Calculated properties

Calculations on AsBNP (P3m1) with r2SCAN yield an average volume per atom of 14.4 Å^3/atom.
With PBEsol, we obtain for Cs2Rb2NCl (Pm) an average volume per atom of 36.7 Å^3/atom.
With PBEsol, we obtain for Zr2TiVSi4 (Pmm2) (at 6 GPa) an average volume per atom of 15.2 Å^3/atom.
Calculations on CsCl-type MgAg (+1.5% (001) biaxial strain) with PET-OMAD-S (machine-learned potential) yield an average volume per atom of 17.8 Å^3/atom. Experiment gives unstrained MgAg (Pm-3m) a volume of 17.64 Å³/atom (diffraction).
With MACE-MPA-0 (machine-learned potential), we obtain for YLuTa2O8 (P2) an average volume per atom of 12.6 Å^3/atom.
With PET-OMat-S (machine-learned potential), we obtain for breithauptite (NiSb) (P63/mmc) (+0.75% (0001) biaxial strain) an average volume per atom of 17.6 Å^3/atom. As measured, unstrained NiSb (P63/mmc) has a volume of 17.22 Å³/atom (diffraction).
Calculations on Ruddlesden–Popper Li2SrNb2O7 (Cmcm) (-0.75% (001) biaxial strain) with PBE yield an average volume per atom of 11.9 Å^3/atom. When unstrained Li2SrNb2O7 (Cmcm) is measured, the volume is 11.74 Å³/atom (diffraction).
Calculations on ZrPt3Se8 (C2/m) (uniaxial strain ∥ [001]: -3%) with PBE+D3(BJ) yield an average volume per atom of 21.2 Å^3/atom.
With PBE, we obtain for Ag2ZrWS6 (R3) an average volume per atom of 20.9 Å^3/atom.
With PET-OMat-S (machine-learned potential), we obtain for CoPtGeSi (Pm) an average volume per atom of 14.4 Å^3/atom.
With r2SCAN, we obtain for Na2MoO4 (Fd-3m) (uniaxial strain ∥ [001]: +1%) an average volume per atom of 13.4 Å^3/atom. Experimentally, unstrained Na2MoO4 (Fd-3m) has a volume of 13.50 Å³/atom (298 K, diffraction).
Calculations on B2 RuSi with vdW-DF-C09 yield an average volume per atom of 12.5 Å^3/atom.
With PBE, we obtain for In2AlAsSb2 (P3m1) (-0.8% biaxial strain in the (0001) plane) an average volume per atom of 31.6 Å^3/atom.
With PET-OMAD-S (machine-learned potential), we obtain for Ti2HfCN2 (P3m1) (-3% (11-20) biaxial strain) an average volume per atom of 9.8 Å^3/atom.
Calculations on YScInN3 (Pmmm) with PBE yield an average volume per atom of 13.2 Å^3/atom.
With SevenNet-0 (machine-learned potential), we obtain for beta-K2CO3 an average volume per atom of 16.4 Å^3/atom. In the lab, K2CO3 (P21/c) shows a volume of 15.71 Å³/atom (diffraction).
With PBE, we obtain for CsCl-type PdIn an average volume per atom of 18.0 Å^3/atom.
With PBEsol, we obtain for rhombohedral GeTe an average volume per atom of 26.1 Å^3/atom. In experiments on GeTe (Fm-3m), the volume is 27.27 Å³/atom (diffraction).
Calculations on BiRuO3 (P4mm) with CHGNet 0.3.0 (machine-learned potential) yield an average volume per atom of 13.4 Å^3/atom.
Calculations on Zr3TaAl2C2 (P3m1) (-1.5% uniaxial strain along [0001]) with r2SCAN yield an average volume per atom of 16.4 Å^3/atom.
With LDA, we obtain for SnPbSeTe (P4/mmm) (uniaxial strain ∥ [001]: +3%) an average volume per atom of 29.9 Å^3/atom.
Calculations on AlN (P-6m2) (at 3 GPa) with PW91 yield an average volume per atom of 8.9 Å^3/atom. When AlN (P63mc) at ambient pressure is measured, the volume is 10.43 Å³/atom (diffraction).
Calculations on SnMoS2Se2 (P3m1) (+0.8% (0001) biaxial strain) with PBE+D3(BJ) yield an average volume per atom of 20.9 Å^3/atom.
Calculations on Pt2CuAl (P4/mmm) with EAM (force field) (remark: doubtful: it relaxed to a cell whose proportions differ from the given one's by over 8%) yield an average volume per atom of 14.0 Å^3/atom.
Calculations on Na6O2BrI (P4/mmm) with PBE yield an average volume per atom of 20.4 Å^3/atom.
With MACE-MPA-0 (machine-learned potential), we obtain for In4Ga3P2As5 (R3m) (-2.4% (0001) biaxial strain) an average volume per atom of 25.5 Å^3/atom.
Calculations on Hf4C3N (R-3m) (+1.2% biaxial strain in the (11-20) plane) with PBEsol yield an average volume per atom of 12.2 Å^3/atom.
Calculations on face-centered cubic Al with r2SCAN yield an average volume per atom of 15.9 Å^3/atom. As measured, Al (Fm-3m) has a volume of 16.60 Å³/atom (diffraction).
Calculations on RbCuO (I4/mmm) (started as I-4m2) with r2SCAN yield an average volume per atom of 21.9 Å^3/atom. Experimentally, it has a volume of 22.04 Å³/atom (diffraction).
With AM05, we obtain for GeSnO3 (Amm2) (at 5 GPa) an average volume per atom of 13.2 Å^3/atom.
Calculations on HfSTe (P3m1) with PBE+D3(BJ) yield an average volume per atom of 25.1 Å^3/atom.
Calculations on Ru4GeSi3 (R3) (-2% (0001) biaxial strain) with PBEsol yield an average volume per atom of 12.9 Å^3/atom.